Calculated properties

Task: estimate the r²SCAN+U result for Ba4Fe3O7 [Imm2].
Answer: ρ 6.01 g cm⁻³ and formation energy with respect to competing phases 60 meV atom⁻¹

Q: What does r²SCAN+U give for CuVF5 [C2/c]?
A: The ρ is 4.00 g cm⁻³ and the formation energy with respect to competing phases is 13 meV atom⁻¹.

Task: estimate the r²SCAN+rVV10 result for Cd4I5Cl [P3m1].
Answer: volume per atom 34 Å^3/atom

Task: estimate the DFT-PBE result for orthorhombic potassium thioantimonate.
Answer: volume per atom 31 Å^3/atom
When K3SbS4 (Cmc21) is measured, the volume is 29.12 Å³/atom (diffraction).

Task: estimate the DFT-r2SCAN result for Ba3Al2Ge3 [Cmcm].
Answer: E_form -0.6 eV/atom

Q: What does r²SCAN+rVV10 give for vacancy-ordered double perovskite Rb2ZrI6 [Fm-3m]?
A: The magnetic moment is 0.0 Bohr magnetons per atom.

Q: What does DFT-HSE06 give for Li10Cu2BN5 [R-3m]?
A: The theoretical lowest direct bandgap is 1.05 eV and the ρ is 2.57 g cm⁻³.

Task: estimate the DFT-r2SCAN result for Cr5B3 [I4/mcm].
Answer: ρ 6.73 g cm⁻³, formation energy with respect to competing phases 38 meV atom⁻¹, E_coh per atom 4.78 eV/atom and DOS(E_F) 0.70 per eV per atom

Task: estimate the r²SCAN+U result for AgMnO2 [C2/m].
Answer: volume per atom 12 Å^3/atom

Task: estimate the DFT-r2SCAN result for BaZnS2 [C2/c].
Answer: volume per atom 25 Å^3/atom

Task: estimate the DFT-PBE result for ScVNiAl [F-43m].
Answer: E_form -0.3 eV/atom

Q: What does DFT-r2SCAN give for Li5PbSn [R3m]?
A: The magnetic moment is 0.0 Bohr magnetons per atom.

Q: What does r²SCAN+U give for LiHg2TiF6 [C2]?
A: The E_form is -2.7 eV/atom.

Task: estimate the an optimally tuned hybrid with spin-orbit coupling result for trigonal yttrium oxysulfide.
Answer: theoretical band gap E_g 4.9 eV
Measurements on it find a band gap of 4.6 eV.

Task: estimate the r²SCAN+U result for LiCo2F6 [P4_2nm].
Answer: E_form -2.5 eV/atom

Q: What does r²SCAN+U give for K3CrF6 [Fm-3m]?
A: The theoretical lowest direct bandgap is 4.30 eV.

Task: estimate the r²SCAN+rVV10 result for cesium zirconium chloride (Cs2ZrCl6) [Fm-3m].
Answer: ρ 3.45 g cm⁻³, formation energy with respect to competing phases -161 meV atom⁻¹ and E_coh per atom 4.11 eV/atom
Experimentally, it has a density of 3.33 g/cm³ (cubic).

Q: What does DFT-r2SCAN give for Cs2ThU3O12 [R-3m]?
A: The E_form is -3.3 eV/atom.

Task: estimate the DFT-r2SCAN result for Cs2HgSnF6 [Fm-3m].
Answer: magnetic moment 0.0 Bohr magnetons per atom

Q: What does DFT-r2SCAN give for Ba3MgRe2O9 [P-3m1]?
A: The ρ is 8.00 g cm⁻³, the formation energy with respect to competing phases is 5 meV atom⁻¹ and the E_coh per atom is 5.81 eV/atom.

Task: estimate the DFT-r2SCAN result for K2RuTaO6 [P4/mmm].
Answer: magnetic moment 0.0 Bohr magnetons per atom

Q: What does DFT-PBE give for distrontium cuprate (Sr2CuO3) [Immm]?
A: The ρ is 5.34 g cm⁻³, the formation energy with respect to competing phases is -27 meV atom⁻¹ and the E_coh per atom is 4.76 eV/atom.

Q: What does DFT-r2SCAN give for Rh2Al2Si [P-3m1]?
A: The ρ is 6.47 g cm⁻³, the formation energy with respect to competing phases is 89 meV atom⁻¹, the E_coh per atom is 5.39 eV/atom and the DOS(E_F) is 0.36 per eV per atom.

Task: estimate the DFT-r2SCAN result for Be7C2N2 [Fd-3m].
Answer: E_form -0.6 eV/atom